We ran revTPSS on orthorhombic TiZrNb2O8 (Pmm2) (remark: doubtful) and found that its density of states within about 0.4 eV of the Fermi level is 0.406 states/eV per atom and its spin polarisation near the Fermi level is 88.81 %.

We ran PBEsol on Y2ScInN4 (R3m) (-4.5% biaxial strain in the (0001) plane) and found that its electron effective mass is 0.31 m_e.

When trigonal InCoAgPd3 (P3m1) is calculated with PBEsol, the formation energy is -0.11 eV/atom.

When GaAlNAs (P3m1) (on the lattice of GaAlNP) is calculated with PBEsol, the density of states within about 0.2 eV of the Fermi level is 0.079 states/eV per atom.

When orthorhombic Ta2O5 (tantalum pentoxide) (Cmmm) (-1% uniaxial strain along [010]) is calculated with PBE, the energy relative to the unstrained cell is 1.238 meV/atom and the uniaxial stress, positive in tension is -2.634 GPa.

When orthorhombic HgCdSSe (Pmm2) is calculated with PBE, the volume is 28.4 Å³/atom.

When orthorhombic calcium titanate (-1% uniaxial strain along [001]) is calculated with WC, the volume is 11.0 Å³/atom. In the lab, unstrained CaTiO3 (Pnma) shows a volume of 11.17 Å³/atom (298 K, diffraction).

When B4N3As (Imm2) is calculated with PBE+D3(BJ), the volume is 10.9 Å³/atom.